Calculated properties

According to DFT (PBEsol), CrTi2 (#139) ((001) biaxial strain, ε = +3%) has a volume per atom of 15.0 A^3/atom.
At the HSE06 hybrid DFT level, UGeS (P4/nmm) shows a volume per atom of 20.6 A^3/atom. Experimentally, it has a volume of 20.11 Å³/atom (diffraction).
At the MACE-MPA-0 (machine-learned potential) level, TiTa2SiC4 (#156) shows a volume per atom of 12.8 A^3/atom.
According to r2SCAN meta-GGA, V5Se2S2 (#12) ((001) biaxial strain, ε = +1.2%) has a volume per atom of 15.1 A^3/atom.
At the DFT-LDA level, TiFe2Al (Fm-3m) shows a volume per atom of 11.6 A^3/atom.
According to DFT (PBEsol), Na4AuI5 (R-3m) has a volume per atom of 31.3 A^3/atom.
According to r2SCAN meta-GGA, HgMgSe2 (Cmc21) has a volume per atom of 28.1 A^3/atom.
According to MACE-MPA-0 (machine-learned potential), Cd2Y (#63) has a volume per atom of 24.7 A^3/atom. In the lab, Cd2Y (P-3m1) shows a volume of 24.09 Å³/atom (diffraction).
At the DFT (PBEsol) level, HfSTe (#216) shows a volume per atom of 26.7 A^3/atom.
At the rev-vdW-DF2 level, ordered ZrSnS2.5Se1.5 (#156) shows a volume per atom of 23.9 A^3/atom.
According to DFT (PBEsol), NbTa2SbO10 (#6) ((010) biaxial strain, ε = +3%) has a volume per atom of 17.6 A^3/atom.
According to DFT (PBEsol), SbP (#12) has a volume per atom of 26.2 A^3/atom.
According to r2SCAN meta-GGA, Al3GaSc3P7 (#160) has a volume per atom of 22.7 A^3/atom.
At the r2SCAN+rVV10 level, Ti5Co4Pt (P4/mmm) shows a volume per atom of 13.7 A^3/atom.
At the SevenNet-0 (machine-learned potential) level, Ca4H6BrCl (#12) (uniaxial strain ∥ [010]: -3%) shows a volume per atom of 14.6 A^3/atom.
According to MACE-MPA-0 (machine-learned potential), TaP (#109) ((100) biaxial strain, ε = -3%) has a volume per atom of 14.9 A^3/atom.